DFT results

Formula; Symmetry; Method; V/N [Å^3/atom]; experimental value
CsNb2I7; Fdd2; r2SCAN+rVV10; 37.1; -
La2BrCl2; C2/m; r2SCAN; 32.3; -
Mn2SnOF4; Imm2; r2SCAN; 14.2; -
K4CrAgAs2; Imm2; r2SCAN; 30.0; -
EuInN; P4/nmm; r2SCAN; 19.2; -
K2B2S3O13; P1; r2SCAN; 15.6; -
YSn2; Cmcm; r2SCAN; 26.4; -
Na12Zn4As3; R3m; PBE; 24.0; -
LaWO3; Pnma; r2SCAN+U; 13.5; -
Np3Ir2Ga9; Imm2; r2SCAN; 18.8; -
Nb5VSn2; P-4m2; PBE; 18.3; -
LuCu5S4; P2/c; HSE06; 17.0; -
Li2ScInBr6; P-3; r2SCAN+rVV10; 27.9; -
LiUOsO6; R3; r2SCAN+U; 12.4; -
ZrNi3; P6_3/mmc; PBE; 13.2; -
Nb(BO3)(TeO3); P21; HSE06; 15.1; -
BiNiF6; R-3; r2SCAN+U; 14.3; -
HfMn6Ir6; Cmmm; r2SCAN; 14.5; -
Ta2TcRu; Fm-3m; r2SCAN; 15.8; -
VMn3B4; Pm; r2SCAN; 8.6; -
Y2ScRhSe6; P2_1/c; r2SCAN; 22.8; -
lithium nitride (Li3N); Fm-3m; r2SCAN; 7.7; Li3N (P6/mmm): volume = 11.36 Å³/atom (diffraction)
potassium plumbate (K2PbO3); Cmc2_1; PBE; 19.5; K2PbO3 (P63/mcm): volume = 15.87 Å³/atom (diffraction)
Sc2OsB; R-3m; r2SCAN; 15.7; -